Computed values

Compound  Symmetry  Case  Method  Remark  Result  measured
*(CH3)3CN + *O → *CH3C(CH2)(CH3)N + *OH on W(110)  -  -  RPBE//rev-vdW-DF2  -  activation energy E_a (reference: reactants adsorbed separately) 1.80 eV  -
AlB2-type MgB2  P6/mmm  cell and coordinates from the r²SCAN meta-GGA  LAK  -  Fermi velocity averaged over the Fermi surface 9.68 ×10⁵ m/s  -
Si(100)-(2×1), with one H on each dimer atom  -  reaction HfCp2Cl2 → Hf(C5H5)2Cl* + Cl* (opening one of the surface's Si-Si bonds; HfCp2Cl2 = dichlorobis(cyclopentadienyl)hafnium), 1.18 nm² cell  r2SCAN+rVV10  this method missed its lab check on barriers; a lower path may exist; the saddle may be that of another motion  activation barrier relative to the adsorbed state 2.22 eV; ΔE_TS (vs. separated reactants) 1.67 eV  -
amorphous InGaZnO4  -  O atom (neighbours Ga at 1.85 Å (which has 5 O), In at 2.08 Å (4 O), In at 2.10 Å (6 O); 3.79 Å from the defect) at an O vacancy (charge 0; the missing O was bonded to 3 In and 1 Ga; nearest metals In at 1.9 Å, In at 2.0 Å, In at 2.5 Å, Ga at 2.5 Å and Ga at 2.9 Å)  HSE06 on r2SCAN geometries  such values missed their lab check; a learned potential made the glass; the sign means little, as η is near 1  C_Q(¹⁷O) 3.37 MHz; quadrupole asymmetry parameter η 0.81  -
amorphous In-Ga-Zn-O (In:Ga:Zn = 1:3:2)  -  Zn atom (bonded to 4 O; 2.50 Å from the defect) at interstitial H (charge +1; as a hydroxyl; nearest metals Zn at 2.5 Å, In at 2.7 Å, Zn at 2.8 Å, Ga at 3.0 Å and Zn at 3.0 Å)  r²SCAN  such values missed their lab check; a learned potential made the glass  ⁶⁷Zn NMR quadrupolar coupling parameter C_Q -17.2 MHz; quadrupole asymmetry parameter η 0.68  -
reaction Mo(EtCp)2* + H* → Mo(EtCp)* + EtCpH* on Mo(110)  -  EtCpH: 1-ethylcyclopentadiene  rev-vdW-DF2  the saddle is only one stage's, and another may be higher; DFT didn't follow the whole path  Mo–C distance in the transition state, breaking bond 2.87 Å; d(C–H) at the transition state for the incipient bond 1.15 Å; absolute value of the transition-state imaginary frequency, frozen slab 75 cm⁻¹; Q_ads^TS (Bader, net) -1.05 e; ZPVE correction to the forward barrier height 0.16 eV  -
CH3O adsorbed on Ru(10-11)  -  -  rev-vdW-DF2  -  d_min(O–Ru), adsorbate O to surface Ru 2.12 Å; C–H bond length in the adsorbate 1.10 Å; C–O bond length in the adsorbate 1.44 Å  -
formation of RuH(CH2CHCHCH2)(NH2)(CO)2 from Ru(CH2CHCHCH2)(CO)2 and NH3 by gas-phase oxidative addition  -  -  ωB97X-D3(BJ)  a species has a lower, rearranged form  Hirshfeld charge of the ruthenium atom in the product 0.32 e  -
4H-SiC  -  substitutional Mo on the Si site (Mo_Si), 4H polytype, quasicubic silicon site, +2 charge state, without phonon-electron scattering, orientational average  HSE06 (partly with r2SCAN force constants) + T-matrix and Boltzmann transport  the same calculation in r2SCAN missed its lab check on dopants that give free carriers; the defect's scattering is probably a little low; from a small supercell, whose images affect the defect strongly  defect density threshold for 10% suppression of κ_ph at room temperature 1.8e+18 cm^-3; defect density threshold for 50% suppression of κ_ph at room temperature 4.2e+19 cm^-3  -
m-HfO2(001), clean surface  -  etch step NF3(g) → F (on 2 Hf) + NF2 (on 1 Hf) (NF3 breaking its N-F bond), 1.06 nm² surface cell  rev-vdW-DF2//r2SCAN+rVV10  not checked against measurements; its electronic state is in doubt; the surface is metastable, as it has a lower form  ΔE from the separated reactants to the product -0.78 eV  -
NbSiAs  P4/nmm  -  r²SCAN  -  lattice parameter a 3.503 Å; unit-cell parameter c 7.920 Å  a = 3.491, c = 7.899 Å
oxygen vacancy near the a-SiO2/a-InGaZnO4 interface (model 2)  -  0.5 Å into the amorphous InGaZnO4 from interface 2, total charge 0, reaction: among the atoms of the O vacancy + H2, a step that breaks In-Si, Zn-O and H-H and forms In-O, In-O, In-O, In-H, Zn-O, Zn-O and Si-H  RPBE + transition-state theory with a kT/h prefactor  one path at one site in one model; a more direct path may be much lower; not checked against measurements  log10 of the forward rate constant (s⁻¹) from the ZPE-corrected barrier at 125 °C -2.8; log10 of the forward rate constant (s⁻¹) from the ZPE-corrected barrier at 400 °C 3.8; log10 of the backward rate constant in s⁻¹, including ZPE correction, at 125 °C -13.9; log10 of the backward rate constant in s⁻¹, including ZPE correction, at 400 °C -2.7  -
amorphous SiO2 with 4.1 OH per nm²  -  etch step (*O)3SiCl + HCl(g) → (*O)2SiCl2 + *OH (HCl breaking the Si-O back bond), at the Si that starts bonded to O at 1.61, O at 1.62, O at 1.64 and Cl at 2.04 Å, whose 1.64 Å bond breaks, 1.45 nm² cell  HSE06-D3(BJ)//r2SCAN+rVV10 with a ωB97M-V cluster correction  not checked against measurements; one patch of a glass that a learned potential made; one site of one small amorphous model; the reference surface relaxed to a lower form; the surface is metastable, as it has a lower form  adsorption energy ΔE_ads of the unreacted species (more negative = more strongly bound) -0.45 eV; reaction energy ΔE_r (product relative to isolated reactants) -0.58 eV  -
HF adsorbed on Pt(111)-(2×2)-O with 0.25 ML O in fcc hollows  -  molecular adsorbate, areal density 0.94 nm⁻²  rev-vdW-DF2  not checked against measurements  electronic adsorption energy ΔE_ads, exothermic negative -0.23 eV  -
bare (0001)-oriented α-Al2O3 substrate  -  ordered monolayer of the carboxylic acid C13H10O2 (R-COOH → RCOO* + H*, R = biphenyl-4-yl, H* on a surface anion), Γ = 3.41 molecules nm⁻², 2/cell  optB88-vdW on rev-vdW-DF2 geometries  not checked against measurements  energy change per molecule on reaction of the gas with the uncoated surface (negative if energy is released) -3.33 eV  -
Al/Co-terminated CoAl(110) with adsorbed CH3N(CH)CCH  -  -  optB88-vdW//rev-vdW-DF2  the same calculation in rev-vdW-DF2 missed its lab check  energy of formation from CH4(g), NH3(g) and H2(g) 4.39 eV  -